DFT results

## Cs$_2$PdAs$_2$ [Cmcm]
derived from perturbation theory for the dielectric response (r2SCAN) results
largest principal refractive index: 3.05
mean Born charge of Pd: -0.37 e

## Ni$_4$MnO$_5$ [R$\bar{3}$m]
r2SCAN+U results
net moment: 0.0 μB per atom

## LiGaH$_4$ [I$\bar{4}$2m]
r2SCAN+rVV10 results
volume: 10 Å³ per atom

## Sn$_2$P$_2$S$_6$ [R$\bar{3}$]
r2SCAN+rVV10 results
holes' distance to the next band at their edge: 0.51 eV
electrons' least distance to the next band, among the states near their edge: 0.67 eV
holes' least distance to the next band, among the states near their edge: 0.18 eV
mean hole mass within the layers: 0.71 mₑ

## K$_2$HfSe$_3$ [C2/m]
r2SCAN+rVV10 results
energy of formation: -1.6 eV per atom

## InAlSe$_3$ [Cmc2$_1$]
r2SCAN+rVV10 results
volume: 26 Å³ per atom

## Y$_2$AlSi$_2$ [Immm]
DFT-r2SCAN results
density: 4.26 g/cm³
energy above competing phases: -6 meV/atom
cohesive energy: 5.01 eV/atom
states at Fermi level: 0.46 per eV per atom

## Sr$_4$PtO$_6$ [R$\bar{3}$c]
DFT-r2SCAN results
density: 6.52 g/cm³
energy above competing phases: -83 meV/atom
cohesive energy: 5.21 eV/atom

## MgHgCr$_2$O$_8$ [C2/m]
r2SCAN+rVV10 results
calculated least direct gap: 2.15 eV

## Ba$_2$OTe [P4/nmm]
an optimally tuned hybrid with spin-orbit coupling results
calculated band gap: 3.1 eV
lab value: band gap 2.93 eV (single crystal, optical absorption edge)

## AlNbN$_2$ [P6$_3$/mmc]
DFT-r2SCAN results
volume: 9 Å³ per atom

## Zr$_3$Nb$_2$Ga$_3$B [P6$_3$/mcm]
a learned potential, at 300 K with vibrations, on a structure that the potential relaxed and DFT didn't results
volume at 300 K with vibrations by a learned potential: 17.10 Å³ per atom